| Crystal | Space group | System | Functional | Result | experiment |
|---|---|---|---|---|---|
| AlGaCaSe2S2 | P21, #4 | - | HSE06 | theoretical smallest direct gap 2.383 eV | - |
| Ta2TiNb3 | R-3m | - | r2SCAN | density 10.52 g/cm³; mean distance to the nearest neighbour 2.808 Å; lattice constant a 5.288 Å; lattice constant c 13.46 Å; mean distance from the Ti site to its 6 nearest neighbours 2.713 Å | - |
| NbHf2CN2 | I4mm, #107 | - | MS2 | theoretical band gap 0.00 eV | - |
| 2H-WS2 | P63/mmc | +2% biaxial strain in the (0001) plane | DD-r2SCANH | theoretical band gap 1.21 eV | unstrained WS2 (P63/mmc): band gap = 1.38 eV |